Simulation summary

Task: estimate the PBEsol result for LaCoPtSi₂ (I4̄m2).
Answer: formation energy -0.93 eV per atom

Task: estimate the MACE-MPA-0 (machine-learned potential) result for HfZrTi₂Se₈ (Pmm2).
Answer: formation energy -1.05 eV per atom

Task: estimate the SevenNet-l3i5 (machine-learned potential) result for PdNi₃Ge₂Si₂ (Pm).
Answer: formation energy -0.42 eV per atom

Task: estimate the PBE+D3 result for ordered HgS₀.₈Se₀.₂ (R3m) (remark: doubtful: it includes the strain energy of another functional's geometry).
Answer: formation energy -0.17 eV per atom

Task: estimate the PBE+D4 result for 2H delafossite copper gallium oxide (remark: doubtful: it includes the strain energy of another functional's geometry).
Answer: formation energy -1.34 eV per atom

Q: What does r2SCAN give for W₃TaO₈ (P2/m)?
A: The formation energy is -2.19 eV per atom.

Task: estimate the PET-OMat-S (machine-learned potential) result for TaCrN₂ (P6̄m2) (remark: not the ground state).
Answer: formation energy -0.77 eV per atom

Q: What does PW91 give for RhCo (P-3m1) (remark: doubtful: it includes the strain energy of another functional's geometry)?
A: The formation energy is 0.05 eV per atom.

Q: What does rev-vdW-DF2 give for Au₂CuSn (P6̄m2)?
A: The formation energy is 0.03 eV per atom.

Q: What does PBEsol give for TaWS₃Se (P3m1) (remark: doubtful: it includes the strain energy of another functional's geometry)?
A: The formation energy is -0.98 eV per atom.

Task: estimate the PBEsol result for Sr₂H₂ClBr (P4mm).
Answer: formation energy -1.57 eV per atom

Task: estimate the RPBE result for HfMoN₂ (P6̄m2) (remark: doubtful: it includes the strain energy of another functional's geometry).
Answer: formation energy -0.62 eV per atom

Task: estimate the PET-OMat-S (machine-learned potential) result for ordered PdGe₀.₅Si₀.₅ (Pmn2₁).
Answer: formation energy -0.48 eV per atom

Task: estimate the LDA result for TiMoS₄ (P6̄m2).
Answer: formation energy -1.20 eV per atom

Task: estimate the MACE-MPA-0 (machine-learned potential) result for Sr₂MgReSe₆ (Fm3̄m).
Answer: formation energy -0.84 eV per atom

Q: What does SCAN give for Al₂SiO₅ (C2/c) (remark: doubtful: it includes the strain energy of another functional's geometry)?
A: The formation energy is -3.23 eV per atom.
In the lab, Al2SiO5 (sillimanite, Pnma) shows a formation enthalpy of -623.7 kcal/mol (291 K).

Q: What does r2SCAN give for IrAgRuAl9 (P4mm) (remark: doubtful: it includes the strain energy of another functional's geometry)?
A: The formation energy is -0.27 eV per atom.

Task: estimate the LDA result for HgGa5 (P-6m2) (remark: doubtful: it includes the strain energy of another functional's geometry).
Answer: formation energy 0.07 eV per atom

Q: What does PBEsol give for Cu₃Mg₂CdP₄ (P4̄2m)?
A: The formation energy is -0.10 eV per atom.

Q: What does PBE give for TiTa₃C₄ (P3m1) (remark: doubtful: it includes the strain energy of another functional's geometry)?
A: The formation energy is -0.16 eV per atom.

Task: estimate the r2SCAN result for alpha-quartz GeO2 (P3221).
Answer: formation energy -1.76 eV per atom
As measured, it has a formation enthalpy of -551 kJ/mol (hexagonal, 298 K).

Q: What does SevenNet-l3i5 (machine-learned potential) give for a nanosheet of ScSbTe₃?
A: The formation energy is -0.66 eV per atom.

Q: What does PBE give for Y3FeGa10 (Pmmm)?
A: The formation energy is -0.45 eV per atom.

Q: What does PET-OMAD-S (machine-learned potential) give for indium antimonide (InSb)?
A: The formation energy is -0.08 eV per atom.
In the lab, it shows a formation enthalpy of -31.13 kJ/mol (298 K).

Task: estimate the vdW-DF-C09 result for ordered Mo₀.₇₅W₀.₂₅S₂ (Pmm2).
Answer: formation energy -1.25 eV per atom

Q: What does PET-MAD-S 1.6 (machine-learned potential) give for ordered In₀.₅Ga₀.₅Sb (Ima2)?
A: The formation energy is -0.22 eV per atom.

Task: estimate the SCAN result for ordered Hf₀.₂₅Ti₀.₇₅N (P6̄m2) (remark: doubtful: it includes the strain energy of another functional's geometry).
Answer: formation energy -1.85 eV per atom

Task: estimate the WC result for TiVO4 (I-4m2) (started as I-4m2) (remark: doubtful: it includes the strain energy of another functional's geometry).
Answer: formation energy -2.83 eV per atom

Q: What does PBE give for Ta4GeAlC2 (P-6m2)?
A: The formation energy is -0.52 eV per atom.

Q: What does r2SCAN give for beta-sodium disulfide (P6₃/mmc) (remark: doubtful: it includes the strain energy of another functional's geometry)?
A: The formation energy is -1.02 eV per atom.
As measured, NaS (P63/mmc) has a formation enthalpy of -398 kJ/mol for Na2S2, or -1.03 eV/atom (powder, 298.15 K, experimental value quoted from the National Bureau of Standards tables).

Q: What does PET-MAD-S 1.6 (machine-learned potential) give for InGaAl₂P₄ (Pm)?
A: The formation energy is -0.57 eV per atom.

Task: estimate the PBE+U result for BaFe₇O₉ (Pmm2).
Answer: formation energy -1.47 eV per atom